Calculated properties

| compound | symmetry | system | observed | functional | cell volume per atom [Å³/atom] |
|---|---|---|---|---|---|
| tetragonal Mg2Hf2Sc | I4/mmm, no. 139 | - | - | PBEsol | 21.6 |
| tetragonal Pd5Ag2Te | I4mm, no. 107 | - | - | SevenNet-0 (machine-learned potential) | 17.0 |
| orthorhombic GePbMg2O4 | Pmm2, no. 25 | - | - | r2SCAN+rVV10 | 16.3 |
| VS | Pnma | -0.8% biaxial strain in the (010) plane | unstrained VS (Pnma): volume = 14.11 Å³/atom (diffraction) | CHGNet 0.3.0 (machine-learned potential) | 13.4 |
| SrPdF6 | R-3m | - | - | r2SCAN | 13.1 |
| rhombohedral Sc2STe2 | R-3m, no. 166 | - | - | vdW-DF2 | 29.3 |
| monoclinic Sb2Ga2SSe5 | Cm, no. 8 | - | - | PET-MAD-S 1.6+D3(BJ) (machine-learned potential) | 24.1 |
| Ba2CdBr6 | P-31m | - | - | r2SCAN+rVV10 | 38.0 |
| monoclinic RhAgRu6 | P2/m, no. 10 | - | - | PBEsol | 13.8 |
| cubic MgHfPtZn | F-43m, no. 216 | - | - | PET-OMat-S (machine-learned potential) | 17.2 |
| tetragonal NiIn5 | I4/mcm, no. 140 | biaxially strained by -1.5% in the (001) plane | - | r2SCAN | 22.0 |
| thortveitite (Sc2Si2O7) | C2/m, no. 12 | at p = 2.5 GPa | Sc2Si2O7 (C2/m) at ambient pressure: volume = 11.47 Å³/atom (diffraction) | PBEsol | 11.3 |